Computed values

DFT-PBEsol predicts that a 2D sheet of Ge1 I2 La1 Sc1 (remark: doubtful) has an electron affinity of 4.5 eV. PBE+U gives CaFeBO$_{4}$ (Ccc2) a mean atomic volume of 14 Å3/atom. DFT-PBEsol predicts that Al$_{4}$InN$_{5}$ (Immm) has a hole conductivity effective mass (directional harmonic mean) of 1.570 m₀. Measurements on Si0.5Ge0.5 (diamond-type random alloy, Fd-3m) find a highest zone-centre phonon of 490 cm⁻¹ (film, 300 K, Raman scattering). GFN1-xTB (tight binding) gives SiGe (P6$_{3}$mc) (-1.5% biaxial strain in the (0001) plane) (remark: without LO-TO splitting) an ω$_{max}$(Γ) of 461 cm⁻¹. HSEsol gives ScAlN$_{2}$ (R-3m) a theoretical energy gap of 1.8 eV. PET-OMat-S (machine-learned potential) predicts that In$_{3}$Ga$_{2}$Sb$_{4}$As (Imm2) has an E$_{form}$ of -0.1 eV atom⁻¹. In experiments on GaAs (P63mc), the highest zone-centre phonon is 267 cm⁻¹ (nanostructure, Raman scattering at room temperature). GFN1-xTB (tight binding) predicts that wurtzite GaAs (P6$_{3}$mc) (on the lattice of AlAs) (remark: without LO-TO splitting) has an ω$_{max}$(Γ) of 265 cm⁻¹. As measured, Ti (P63/mmc) has a volume of 17.66 Å³/atom (diffraction). PET-OMat-S (machine-learned potential) gives Ti (P6/mmm) a mean atomic volume of 17 Å3/atom. BLYP predicts that TiCoNiAl (P4mm) (remark: doubtful: it includes the strain energy of another functional's geometry) has an E$_{form}$ of -0.5 eV atom⁻¹. CHGNet 0.3.0 (machine-learned potential) gives Cu2MnSnSe4 (Fmm2) a mean atomic volume of 24 Å3/atom. DFT-PBEsol gives Ge$_{3}$Si (C2/m) (+1.6% biaxial strain in the (100) plane) a frequency of the lowest Γ-point optical mode (negative values denote imaginary frequencies) of 82.41 cm⁻¹. SCAN predicts that Pb2RuNbO6 (P4/mmm) (at 1.5 GPa) has a N(E) within ~0.2 eV of E$_{F}$ of 0.166 states/eV per atom, a spin polarization near the Fermi level of -93.31 % and a maximum site-projected spin moment of 0.773 μB. DFT-PBE predicts that Fe4Nb4Si7 (I4/mmm) has a net spin moment of 0.1 μB per atom. PET-OMAD-S+D3(BJ) (machine-learned potential) gives HfF2I2 (Cmmm) (at 1 GPa) (remark: without LO-TO splitting) an ω$_{max}$(Γ) of 473 cm⁻¹. MACE-MPA-0 (machine-learned potential) gives CdSnO$_{3}$ (Cm) (remark: without LO-TO splitting) an ω$_{max}$(Γ) of 685 cm⁻¹. PBE+D4 gives CdO (P42/mnm) an energy relative to zinc blende of 20.27 meV per atom. LAK gives CSi$_{2}$ (P-3m1) a theoretical energy gap of 0.0 eV. DFT (LDA) gives a 2D sheet of Ga$_{4}$Te$_{2}$SeS (remark: doubtful) an electron affinity of 4.2 eV. DFT (LDA) gives VSeS (P-6m2) (on the lattice of WSeS) a net spin moment of 0.2 μB per atom. DFT-r2SCAN predicts that MoO$_{3}$ (Pm-3m) has a frequency of the lowest Γ-point optical mode (negative values denote imaginary frequencies) of -460.6 cm⁻¹. DFT (LDA) predicts that NiAg3 (P4/mmm) has a frequency of the lowest Γ-point optical mode (negative values denote imaginary frequencies) of 101.1 cm⁻¹. DFT-PBE predicts that AlGa$_{3}$Sb$_{4}$ (P-43m) (+2.4% uniaxial strain along [111]) has a mean atomic volume of 31 Å3/atom. As measured, Au (Fm-3m) has a shear modulus of 27 GPa, a Young's modulus of 81 GPa (hard), a C11 of 187 GPa (single crystal, 298 K) and a C12 of 157 GPa (single crystal, 298 K, adiabatic). PBE+D3(BJ) gives Au (Fm-3m) a N(E) within ~0.2 eV of E$_{F}$ of 0.285 states/eV per atom, an average band velocity magnitude at E$_{F}$ of 13.45 10⁵ m/s, a Hill-averaged shear modulus G$_{H}$ of 25.53 GPa, a Hill Young's modulus E$_{H}$ of 72.74 GPa, a second-order elastic constant C$_{11}$ of 180.0 GPa and a second-order elastic constant C$_{12}$ of 151.9 GPa. DFT-PBE predicts that Sr$_{2}$TeCl$_{2}$ (Ibam) (remark: doubtful) has a hole conductivity effective mass (directional harmonic mean) of 4.427 m₀.